DFT results

GGA-PBEsol run on Ba3 Ca1 F6 Sr2 (C2/m) finished: shear modulus (VRH average) = 16.62 GPa, E_Hill = 43.58 GPa, largest normal-mode wavenumber at the simulation cell's Brillouin-zone center = 290.2 cm^-1, formation energy referenced to the R-3m phases of BaCaF2 and BaSrF2 = 2.112 meV per atom, νH = 0.311, polycrystalline longitudinal sound velocity = 3.980 km s⁻¹
DFT-LDA run on Pb3HgSTe3 (Pm) (remark: doubtful) finished: electron band mass = 0.30 m_0
rVV10 run on Po3 S4 Se2 (P1) finished: bulk modulus K = 32 GPa
HSE run on Pt2 Ta1 (Cmcm), +3% shear strain between [001] and [100] finished: calculated band gap = 0.0 eV
DFT-LDA run on ordered TaTiGe0.5Si0.5 (P4mm) finished: average DOS within approximately ±0.2 eV of the Fermi level = 0.582 states/eV per atom
optB88-vdW run on ordered Al0.5In0.5N (P-4m2), +2% uniaxial strain along [100] finished: calculated band gap = 1.0 eV; vs experimental value: Al0.5In0.5N (alloy, wurtzite, P63mc): optical gap 2.56 eV (film, sputtered on sapphire, degenerate n-type 10^20-10^21 cm-3, Burstein-Moss shifted)
PET-OMat-S (machine-learned potential) run on Mn3 Ni2 (P4/mmm) (remark: doubtful: it relaxed to a cell whose proportions differ from the given one's by over 8%; without LO-TO splitting) finished: highest phonon wavenumber at q = 0 (without LO–TO splitting) = 255 cm^-1
r²SCAN run on Al2 Ru3 W1 (P4/mmm), -2% biaxial strain in the (100) plane finished: frequency of the lowest Γ-point optical mode (negative values denote imaginary frequencies) = 111.4 cm^-1
rSCAN run on C6 Hf1 Nb1 Ta4 (P3m1) finished: E_form = -0.8 eV atom⁻¹
r²SCAN run on Cd1 Cs1 Sb1 (P6_3/mmc) finished: hole effective mass mh* harmonically averaged over directions = 0.067 m_0
HSE run on Au1 N1 Sr2 (R-3m), on the lattice of Ca2AuN finished: calculated band gap = 0.7 eV
GGA-PBEsol run on Hf1 Ni1 (P2_1/m) finished: E_form = -0.5 eV atom⁻¹; vs experimental value: Hf1 Ni1 (Cmcm): formation enthalpy -96.7 kJ/mol (by direct synthesis calorimetry)